orthorhombic PdS2 (Pbca); rev-vdW-DF2; average volume per atom: 19.0 Å³ per atom [experiment: volume 18.99 Å³/atom (diffraction)]
ZrSi2O6 (#21), -2% uniaxial strain parallel to [100]; PET-OMAD-S (machine-learned potential); E_strain: 2.035 meV atom⁻¹; uniaxial tensile stress (negative in compression): -1.830 GPa
FeMnNi (#42); PBEsol (remark: doubtful: it includes the strain energy of another functional's geometry); E_form: 0.03 eV per atom
Pb2BiTaO6 (#38); HSE06@PBE; theoretical E_gap: 2.51 eV
ordered Zr0.25Ti0.75O2 (#21), under biaxial strain of +1.6% in the (010) plane; PBE; a-axis length: 5.531 Å; b: 9.802 Å; c-axis length: 5.539 Å; density: 4.013 g/cm³; mean nearest-neighbour (NN) spacing: 1.976 Å; shortest center-to-vertex distance in the O coordination polyhedron: 1.945 Å
ordered Ta0.5Nb0.5Si (#166); PET-MAD-S 1.6 (machine-learned potential); E_form: -0.17 eV per atom
ordered Ba0.5Sr0.5Hf0.5Zr0.5O3 (#47); r2SCAN; theoretical E_gap: 3.92 eV
ZnGaAlO4 (#160), under +1.12% shear between [11-20] and [1-100]; LDA (remark: doubtful); hole eff. mass (directional harmonic avg.): 1.283 m₀
La2SnN2S2 (#187); revPBE+D3(BJ); E_form: -0.99 eV per atom
Y3In2AlN6 (#99); PBE (remark: doubtful); hole eff. mass (directional harmonic avg.): 0.854 m₀
10H-ZnS, -2% uniaxial strain parallel to [1-100]; Stillinger-Weber (force field); E_strain: 1.688 meV atom⁻¹; uniaxial tensile stress (negative in compression): -1.425 GPa
ScGa5N6 (#8); MACE-MPA-0 (machine-learned potential); softest optical mode frequency at q = 0 (negative if unstable): 122.0 1/cm
Zr6TiN7 (#166); PET-OMat-S (machine-learned potential) (remark: without LO-TO splitting); maximum zone-center phonon frequency (no LO-TO splitting): 521 1/cm
Si2AsP, sheet, +1% biaxial strain in its plane; HSE06; theoretical E_gap: 2.47 eV
PtS2 (#164), under biaxial strain of +0.8% in the (0001) plane; PBE+D3(BJ); strain component in the direction normal to (0001): -1.188 %
ceria (CeO2) (Fm-3m), +4.5% uniaxial strain along [111]; PBE (remark: without LO-TO splitting); maximum zone-center phonon frequency (no LO-TO splitting): 411 1/cm [experiment: unstrained CeO2 (cubic fluorite, Fm-3m): highest zone-centre phonon 462 cm⁻¹ (powder, Raman spectroscopy)]
In7P3Sb4 (Imm2); MACE-MPA-0 (machine-learned potential); bulk modulus K: 49 GPa
GaS (#160), +1.2% uniaxial strain parallel to [0001]; PBE; hole eff. mass (directional harmonic avg.): 0.426 m₀
Cd2SSe (P3m1), -4.5% biaxial strain in the (0001) plane; LAK; theoretical E_gap: 1.42 eV
ordered HgSe0.8Te0.2 (#119), +1.5% uniaxial strain parallel to [100]; MACE-MPA-0 (machine-learned potential); E_strain: 0.853 meV atom⁻¹; uniaxial tensile stress (negative in compression): 0.567 GPa
InGaAl2N4 (Pm), +2.25% biaxial strain in the (010) plane; HSE06@PBE; theoretical Eg^dir: 2.500 eV
MgCd3Zn2Te6 (#156); rSCAN; average volume per atom: 32.6 Å³ per atom
HfNbSi2O8 (#82); SevenNet-0 (machine-learned potential); average volume per atom: 9.8 Å³ per atom
BaHgPb (#12), biaxially strained by +4.5% in the (001) plane, cell otherwise fixed; PBE; E_strain: 26.60 meV atom⁻¹; mean in-plane stress σ∥ (positive = tensile): 2.362 GPa
Hg2F (#164); PBEsol; density: 12.72 g/cm³; mean nearest-neighbour (NN) spacing: 2.602 Å; a-axis length: 2.985 Å; c-axis length: 7.111 Å; ⟨d⟩ from the Hg site to its 3 NNs: 2.602 Å
Hf4WC5 (#166); RPBE (remark: doubtful: it includes the strain energy of another functional's geometry); E_form: -0.76 eV per atom
YIn5N6 (#12); PET-OMat-S (machine-learned potential) (remark: without LO-TO splitting); maximum zone-center phonon frequency (no LO-TO splitting): 538 1/cm
InGa3Al2P6 (#6), +0.5% uniaxial strain parallel to [010]; HSE06@PBE; theoretical E_gap: 2.24 eV
FeTaTe4 (#10); rev-vdW-DF2; E_form: -0.14 eV per atom
α-ZrSi (Pnma); PBE; density: 5.580 g/cm³; mean nearest-neighbour (NN) spacing: 2.610 Å; a-axis length: 7.016 Å; b: 3.804 Å; c-axis length: 5.321 Å; ⟨d⟩ from the Zr site to its 7 NNs: 2.793 Å [experiment: density 5.56 g/cm³ (B27 orthorhombic), a = 6.968, b = 3.778, c = 5.291 Å (diffraction, on the paper's own axes)]
Cu (#139); PET-OMat-S (machine-learned potential); average volume per atom: 11.8 Å³ per atom [experiment: Cu (Fm-3m): volume 11.49 Å³/atom (180 K, diffraction)]
otavite (CdCO3) (#167), under biaxial strain of -1.2% in the (10-10) plane; PBE+D3; average volume per atom: 11.6 Å³ per atom [experiment: unstrained CdCO3 (R-3c): volume 11.39 Å³/atom (diffraction)]